First-principles data

Q: What does DFT-PBE give for Ni2AsSb (space group P-6m2) (at 8 GPa) (remark: without LO-TO splitting)?
A: The top optical phonon is 303 cm⁻¹.

Task: estimate the DFT (LDA) result for Al3BP2As2 (space group Pmm2) (remark: without LO-TO splitting).
Answer: top optical phonon 612 cm⁻¹

Task: estimate the DFT-PBEsol result for cubic lead hafnium oxide (space group Pm-3m) (Pm-3m starting model) (remark: without LO-TO splitting).
Answer: top optical phonon 580 cm⁻¹

Q: What does MACE-MPA-0 (machine-learned potential) give for Pt3Au (space group Pm-3m) (remark: without LO-TO splitting)?
A: The top optical phonon is 163 cm⁻¹.

Q: What does DFT (LDA) give for In4Se3S (space group Pm-3m) (under uniaxial strain of -1.5% in the [111] direction) (remark: without LO-TO splitting)?
A: The top optical phonon is 165 cm⁻¹.

Q: What does PET-OMat-S (machine-learned potential) give for PtCu2Al2 (space group R3m) (remark: without LO-TO splitting)?
A: The top optical phonon is 321 cm⁻¹.

Task: estimate the BLYP result for CdHgS2 (space group P-4m2) (remark: without LO-TO splitting).
Answer: top optical phonon 254 cm⁻¹

Q: What does DFT-PBE give for corundum-type diindium trioxide ((0001) plane strained biaxially by +1.2%) (remark: without LO-TO splitting)?
A: The top optical phonon is 552 cm⁻¹.
In experiments on In2O3 (R-3c), the highest zone-centre phonon is 590 cm⁻¹ (the highest Raman-active mode, of Eg symmetry, at room temperature, by Raman scattering, on a powder).

Q: What does MACE-MPA-0 (machine-learned potential) give for Ba2AsVO6 (space group Amm2) (remark: without LO-TO splitting)?
A: The top optical phonon is 784 cm⁻¹.

Task: estimate the DFT-r2SCAN result for a sheet of CdBr2 (cadmium dibromide) (remark: without LO-TO splitting).
Answer: top optical phonon 180 cm⁻¹

Task: estimate the DFT-PBEsol result for ThSb2 (thorium diantimonide) (space group P4/nmm) ((110) plane strained biaxially by -0.75%) (remark: without LO-TO splitting).
Answer: top optical phonon 152 cm⁻¹

Q: What does DFT-PBE give for AgCuIn4 (space group I422) (remark: without LO-TO splitting)?
A: The top optical phonon is 181 cm⁻¹.

Task: estimate the DFT-PBE result for NiCu2 (space group I4/mmm) ((001) plane strained biaxially by +0.8%) (remark: without LO-TO splitting).
Answer: top optical phonon 240 cm⁻¹

Task: estimate the DFT (LDA) result for cubic mercury(II) telluride (space group F-43m) (under uniaxial strain of -1.6% in the [110] direction) (remark: without LO-TO splitting).
Answer: top optical phonon 121 cm⁻¹
In experiments on HgTe (zinc blende, F-43m), the highest zone-centre phonon is 116 cm⁻¹ (film, 1.5 K, resonant Raman scattering).

Q: What does DFT-PBE give for cubic perovskite barium zirconium oxide (+3% equibiaxial strain in (001), other strain components zero) (remark: without LO-TO splitting)?
A: The top optical phonon is 442 cm⁻¹.
Measurements on unstrained BaZrO3 (cubic perovskite, Pm-3m) find a highest zone-centre phonon of 520 cm⁻¹ (ceramic, IR spectroscopy).

Task: estimate the DFT-PBEsol result for MoSi2-type AlAu2 (space group I4/mmm) (keeping the MnAu2 lattice) (remark: without LO-TO splitting).
Answer: top optical phonon 203 cm⁻¹

Q: What does DFT-PBEsol give for rock-salt scandium(III) nitride (-3% equibiaxial strain in (001), other strain components zero) (remark: without LO-TO splitting)?
A: The top optical phonon is 399 cm⁻¹.
Experiment gives ScN (Fm-3m) a highest zone-centre phonon of 340.7 cm⁻¹ (film, spectroscopic ellipsometry).

Q: What does DFT-PBE give for HgZn3S4 (space group P3m1) ((0001) plane strained biaxially by -0.75%) (remark: without LO-TO splitting)?
A: The top optical phonon is 324 cm⁻¹.

Task: estimate the DFT-PBEsol result for K2ScCuI6 (space group Fm-3m) (remark: without LO-TO splitting).
Answer: top optical phonon 194 cm⁻¹

Task: estimate the SevenNet-l3i5 (machine-learned potential) result for Cr6IrPd (space group P-6m2) (remark: without LO-TO splitting).
Answer: top optical phonon 299 cm⁻¹

Task: estimate the DFT-r2SCAN result for β-TaNO (space group P2_1/c) (remark: without LO-TO splitting).
Answer: top optical phonon 845 cm⁻¹
Experiment gives it a highest zone-centre phonon of 835 cm⁻¹ (powder, Raman at ambient conditions).

Task: estimate the PW91 result for wurtzite SiGe (space group P6_3mc) (remark: without LO-TO splitting).
Answer: top optical phonon 399 cm⁻¹
In the lab, Si0.5Ge0.5 (diamond-type random alloy, Fd-3m) shows a highest zone-centre phonon of 490 cm⁻¹ (film, 300 K, Raman scattering).

Q: What does PET-MAD-S 1.6 (machine-learned potential) give for Al3P2As (space group Imm2) (remark: without LO-TO splitting)?
A: The top optical phonon is 430 cm⁻¹.

Task: estimate the DFT-PBE result for a sheet of TaSnS4 (remark: without LO-TO splitting).
Answer: top optical phonon 331 cm⁻¹

Task: estimate the MACE-MPA-0 (machine-learned potential) result for Ag3SbO3 (space group R3c) (remark: without LO-TO splitting).
Answer: top optical phonon 546 cm⁻¹

Task: estimate the DFT-PBE result for Cd2SnGeO6 (space group R3) (keeping the Zn2SnGeO6 lattice) (remark: without LO-TO splitting).
Answer: top optical phonon 797 cm⁻¹

Q: What does DFT (LDA) give for LaLuO3 (lanthanum lutetium oxide) (space group P3m1) (remark: without LO-TO splitting)?
A: The top optical phonon is 542 cm⁻¹.

Q: What does PET-MAD-S 1.6 (machine-learned potential) give for Ba2PbGeF12 (space group C2/m) (remark: without LO-TO splitting)?
A: The top optical phonon is 628 cm⁻¹.

Q: What does DFT-PBE give for BC2N (space group Pmm2) (under uniaxial strain of +3% in the [010] direction) (remark: without LO-TO splitting)?
A: The top optical phonon is 1219 cm⁻¹.

Q: What does MACE-MPA-0 (machine-learned potential) give for FeCo2Pd2 (space group I4/mmm) (remark: without LO-TO splitting)?
A: The top optical phonon is 209 cm⁻¹.

Q: What does DFT-PBE give for CdZnSSe (space group P3m1) (remark: without LO-TO splitting)?
A: The top optical phonon is 304 cm⁻¹.

Q: What does DFT (LDA) give for half-Heusler LiAlGe (remark: without LO-TO splitting)?
A: The top optical phonon is 340 cm⁻¹.